HSEsol run on 1T-TaTe2 (space group #164) finished: computed energy gap = 0.00 eV [experiment: TaTe2 (C2/m): band gap = 0 eV (metallic, no gap)]